{"formula": "K3Cr2P3S12", "sg": "P21/c", "measured": "volume = 25.68 Å³/atom (diffraction)", "xc": "HSE06", "remark": "it relaxed far from the starting structure", "volume [Å³/atom]": 28.6}
{"formula": "ZnMn2O4", "sg": "I41/amd", "measured": "volume = 10.80 Å³/atom (diffraction)", "xc": "PBE+D3", "volume [Å³/atom]": 10.9}
{"formula": "defect stannite HgIn2Te4", "measured": "HgIn2Te4 (I-4): volume = 33.81 Å³/atom (diffraction)", "xc": "PBEsol", "volume [Å³/atom]": 34.2}
{"formula": "B2 RhGa", "sg": "Pm-3m", "measured": "volume = 13.55 Å³/atom (diffraction)", "xc": "r2SCAN", "volume [Å³/atom]": 13.5}
{"formula": "alamosite (PbSiO3)", "measured": "volume = 14.79 Å³/atom (diffraction)", "xc": "optB88-vdW", "volume [Å³/atom]": 15.1}
{"formula": "monoclinic CrCl3", "measured": "CrCl3 (P3212): volume = 22.60 Å³/atom (diffraction)", "xc": "SCAN", "volume [Å³/atom]": 23.2}
{"formula": "A-type Ce2O3", "measured": "Ce2O3 (P321): volume = 15.80 Å³/atom (diffraction)", "xc": "PBE", "volume [Å³/atom]": 15.5}
{"formula": "Cr5Ge3", "sg": "I4/mcm", "xc": "B3LYP", "volume [Å³/atom]": 16.3}
{"formula": "NiCr2O4", "sg": "Fd-3m, No. 227", "measured": "volume = 10.24 Å³/atom (302 K, diffraction)", "xc": "vdW-DF3-opt2", "volume [Å³/atom]": 10.0}
{"formula": "orthorhombic I", "sg": "Cmce", "measured": "volume = 41.15 Å³/atom (100 K, diffraction)", "xc": "r2SCAN+rVV10", "volume [Å³/atom]": 40.7}
{"formula": "fcc Ir", "sg": "Fm-3m", "measured": "volume = 14.15 Å³/atom (diffraction)", "xc": "BEEF-vdW", "volume [Å³/atom]": 14.6}
{"formula": "hexagonal ReB2", "sg": "P6_3/mmc, No. 194", "measured": "volume = 9.08 Å³/atom (diffraction)", "xc": "B3LYP", "volume [Å³/atom]": 9.2}